| Formula | Space group | Case | measured | Method | Result |
|---|---|---|---|---|---|
| K₇BaW₈O₂₄ (potassium barium tungsten oxide) | Pm3̄m | - | - | r2SCAN | energy of formation -2.4 eV/atom |
| Ba₂SrGe₂Si₂Se | Ima2 | neutral V(Se), Se-rich limit | - | r2SCAN+rVV10 | defect formation energy 4.6 eV |
| CuNi₃O₇ (copper nickel oxide) | Cm | - | - | HSE06 | energy of formation -0.5 eV/atom |
| Ti4P3 | I-43d | - | density = 4.615 g/cm³ (X-ray) | r2SCAN | density 4.64 g/cm³; energy above competing phases 39 meV/atom; cohesive energy 5.37 eV/atom; states at Fermi level 0.62 per eV per atom |
| SrNb₂O₆ (strontium niobium oxide) | P2₁/c | - | band gap = 4.18 eV (powder, UV-vis diffuse reflectance absorption edge) | HSE06 | calculated least direct gap 4.53 eV |
| Hf-Re-Ir compound Hf₂ReIr | P4/mmm | (201) surface plane | - | r2SCAN | surface energy 2.9 J/m2 |
| Ti₃O₅ (titanium oxide) | C2/m | (001) surface plane | - | r2SCAN+U | adsorption energy of H on an anion 0.09 eV |
| MgNb₂O₄ (magnesium niobium oxide) | Pnnm | - | - | r2SCAN | electronic permittivity by r2SCAN 8.29 |
| CeZr₃C₂N₂ | P2₁/m | - | - | PBEsol | bulk modulus 217 GPa |
| BaAgInSe₃ (barium silver indium selenide) | Cmcm | - | - | r2SCAN+rVV10 | density 6.38 g/cm³; energy above competing phases 86 meV/atom; cohesive energy 3.78 eV/atom |
| L12 TiIr3 | Pm-3m | - | - | r2SCAN | calculated band gap 0.0 eV |
| TlSr₂InV₂O₁₀ | P1̄ | - | - | r2SCAN | shear modulus 35 GPa; Young's modulus 92 GPa |
| RbB₄CN₃ | Cmcm | - | - | r2SCAN | calculated band gap 1.7 eV |
| Pd-In-Ga compound PdInGa | F4̄3m | (210) surface plane | - | r2SCAN | work function 4.2 eV |
| ZnGeF₆ | R3̄ | - | - | HSE06 | calculated least direct gap 7.37 eV; calculated band gap with spin-orbit coupling 7.31 eV |
| CsCu6Sn3 | R-3m | - | - | a learned potential, on a structure that the potential relaxed and DFT didn't | volume by a learned potential, on a structure that it relaxed and DFT didn't 20.01 Å³ per atom; formation energy by a learned potential, on a structure that it relaxed and DFT didn't -0.043 eV per atom; energy above rivals by a learned potential, on a structure that it relaxed and DFT didn't 81 meV per atom |
| Ba24ThZr2RuO32 | P4/mmm | - | - | r2SCAN | density 5.66 g/cm³; cohesive energy 5.58 eV/atom |
| MgMn₄N₅ (magnesium manganese nitride) | R3̄m | - | - | r2SCAN | energy of formation -0.7 eV/atom |
| CrSn₆Ge₆Te₁₃ | P1 | - | - | PBEsol | bulk modulus 43 GPa |
| Na₆O(PO₄)(OH) | P2₁3 | - | - | r2SCAN | net moment 0.0 μB/atom |
| KAgMgTe2 | I-4m2 | - | - | r2SCAN+rVV10 | density 4.68 g/cm³; energy above competing phases -11 meV/atom; cohesive energy 3.06 eV/atom |
| KInP2 | P212121 | - | - | HSE06 | net moment 0.0 μB/atom |
| Ni-Pd-Ga compound Ni₃Pd₂Ga₁₀ | R3̄m | - | - | r2SCAN | energy of formation -0.4 eV/atom |
| AgCrSe2 | R3m | - | ordered moment = 2.53 μB (hexagonal delafossite-type, polar R3m, for Cr, 1.5 K, neutron powder diffraction), saturation moment per atom = 0.7 μB (hexagonal delafossite-type, polar R3m, single crystal, in a saturating field, pulsed-field magnetization) | r2SCANh | largest atomic moment 2.99 μB; magnetisation 0.00 T; lead of parallel spins over the best other order -2 meV per magnetic atom |